Zn2Si (Fm-3m) was studied in hybrid DFT (HSE06) (remark: without LO-TO splitting), where its highest optical phonon frequency at Γ equals 231 cm-1.
La2 P1 (Pnnm) was studied in HSE12s (remark: without LO-TO splitting), where its highest optical phonon frequency at Γ equals 272 cm-1.
Within hybrid DFT (HSE06), Ti2 W1 (I4/mmm) ((001) biaxial strain, ε = +1.5%) (remark: without LO-TO splitting) is found to have a highest optical phonon frequency at Γ of 302 cm-1.
Within DFT (PBEsol), Ba1 La1 (Cmmm) (remark: without LO-TO splitting) is found to have a highest optical phonon frequency at Γ of 82 cm-1.
Within GFN1-xTB (tight binding), Ag4 Br5 Na1 (I4/mmm) ((001) biaxial strain, ε = -0.8%) (remark: without LO-TO splitting) is found to have a highest optical phonon frequency at Γ of 164 cm-1.
Mg2Hg2Se3Te (R3m) (-1% biaxial strain in the (11-20) plane) was studied in DFT (PBEsol) (remark: without LO-TO splitting), where its highest optical phonon frequency at Γ equals 306 cm-1.
Experimentally, CuInS2 (I-42d) has a highest zone-centre phonon of 328 cm⁻¹ (infrared spectroscopy). CuInS2 (copper indium disulfide) (R3m) was studied in PET-OMAD-S (machine-learned potential) (remark: without LO-TO splitting), where its highest optical phonon frequency at Γ equals 335 cm-1.
Rb2CsKAg4S4 (C2/m) (+1% biaxial strain in the (100) plane) was studied in DFT (PBEsol) (remark: without LO-TO splitting), where its highest optical phonon frequency at Γ equals 267 cm-1.